Simulation summary

Q: What does DFT (PBEsol) give for tetragonal Ni$_{3}$Pd$_{2}$Pt$_{2}$Fe$_{3}$ (P4mm)?
A: The c$_{13}$ is 184.7 GPa, the c$_{33}$ is 287.2 GPa, the c$_{44}$ is 120.5 GPa, the highest spin moment of any atom is 2.961 μ_B and the Voigt-Reuss-Hill Poisson ratio ν$_{VRH}$ is 0.321.

Task: estimate the DFT (PBEsol) result for Co2NiAl5 (R-3m).
Answer: c$_{13}$ 60.82 GPa, c$_{33}$ 213.1 GPa, c$_{44}$ 40.39 GPa, highest spin moment of any atom 1.247 μ_B and Voigt-Reuss-Hill Poisson ratio ν$_{VRH}$ 0.305

Q: What does DFT (PBEsol) give for Rh5NiAl4 (P4/mmm)?
A: The c$_{13}$ is 167.2 GPa, the c$_{33}$ is 322.9 GPa, the c$_{44}$ is 122.8 GPa, the highest spin moment of any atom is 0.819 μ_B, the Voigt-Reuss-Hill Poisson ratio ν$_{VRH}$ is 0.294 and the polycrystalline longitudinal sound velocity is 6.379 km/s.

Q: What does DFT (PBEsol) give for rhombohedral CuNiF$_{6}$ (R$\bar{3}$)?
A: The c$_{13}$ is 43.55 GPa, the c$_{33}$ is 125.6 GPa, the c$_{44}$ is 45.52 GPa, the highest spin moment of any atom is 0.767 μ_B, the Voigt-Reuss-Hill Poisson ratio ν$_{VRH}$ is 0.203 and the polycrystalline longitudinal sound velocity is 4.533 km/s.

Task: estimate the DFT (PBEsol) result for trigonal LuLiSTe (P3m1).
Answer: c$_{13}$ 25.42 GPa, c$_{33}$ 62.15 GPa, c$_{44}$ 6.82 GPa, Voigt-Reuss-Hill Poisson ratio ν$_{VRH}$ 0.340, polycrystalline longitudinal sound velocity 3.338 km/s and transverse acoustic velocity v$_{T}$ in polycrystalline form 1.644 km/s

Task: estimate the r2SCAN meta-GGA result for tetragonal CoCrV$_{2}$ (P4/mmm) (remark: doubtful).
Answer: c$_{13}$ 98.69 GPa, c$_{33}$ 335.2 GPa, c$_{44}$ 43.75 GPa, highest spin moment of any atom 1.256 μ_B, Voigt-Reuss-Hill Poisson ratio ν$_{VRH}$ 0.345 and polycrystalline longitudinal sound velocity 5.985 km/s

Q: What does DFT (PBEsol) give for tetragonal Ga$_{3}$Co$_{2}$Mn (P4/mmm)?
A: The c$_{13}$ is 153.6 GPa, the c$_{33}$ is 190.7 GPa, the c$_{44}$ is 120.1 GPa, the highest spin moment of any atom is 2.348 μ_B, the Voigt-Reuss-Hill Poisson ratio ν$_{VRH}$ is 0.305 and the polycrystalline longitudinal sound velocity is 5.616 km/s.

Q: What does DFT (PBEsol) give for rhombohedral vanadium aluminum carbide (R3m)?
A: The c$_{13}$ is 105.7 GPa, the c$_{33}$ is 336.9 GPa, the c$_{44}$ is 151.3 GPa, the Voigt-Reuss-Hill Poisson ratio ν$_{VRH}$ is 0.196, the polycrystalline longitudinal sound velocity is 8.548 km/s and the transverse acoustic velocity v$_{T}$ in polycrystalline form is 5.256 km/s.
As measured, V2AlC (211 MAX phase, P63/mmc) has a Poisson's ratio of 0.2 and a transverse speed of sound of 4913 m/s. As measured, V2AlC (P63/mmc) has a longitudinal speed of sound of 7.989 km/s (polycrystal, ultrasonic speeds of sound).

Q: What does DFT (PBEsol) give for rhombohedral Co$_{8}$V$_{5}$ (R$\bar{3}$m)?
A: The c$_{13}$ is 137.8 GPa, the c$_{33}$ is 443.3 GPa, the c$_{44}$ is 96.61 GPa, the highest spin moment of any atom is 1.016 μ_B, the Voigt-Reuss-Hill Poisson ratio ν$_{VRH}$ is 0.285 and the polycrystalline longitudinal sound velocity is 7.032 km/s.

Task: estimate the DFT (PBEsol) result for rhombohedral GaCuPdCa (R3m).
Answer: c$_{13}$ 24.43 GPa, c$_{33}$ 72.37 GPa, c$_{44}$ 16.79 GPa, Voigt-Reuss-Hill Poisson ratio ν$_{VRH}$ 0.298, polycrystalline longitudinal sound velocity 4.056 km/s and transverse acoustic velocity v$_{T}$ in polycrystalline form 2.174 km/s

Task: estimate the DFT (PBEsol) result for rhombohedral InZnPtBa (R3m).
Answer: c$_{13}$ 36.13 GPa, c$_{33}$ 64.29 GPa, c$_{44}$ 13.31 GPa, Voigt-Reuss-Hill Poisson ratio ν$_{VRH}$ 0.354, polycrystalline longitudinal sound velocity 3.114 km/s and transverse acoustic velocity v$_{T}$ in polycrystalline form 1.480 km/s

Q: What does rVV10 give for rhombohedral NiCo$_{3}$O$_{8}$ (R$\bar{3}$m)?
A: The c$_{13}$ is 21.66 GPa, the c$_{33}$ is 57.20 GPa, the c$_{44}$ is 4.70 GPa, the highest spin moment of any atom is 0.704 μ_B and the Voigt-Reuss-Hill Poisson ratio ν$_{VRH}$ is 0.310.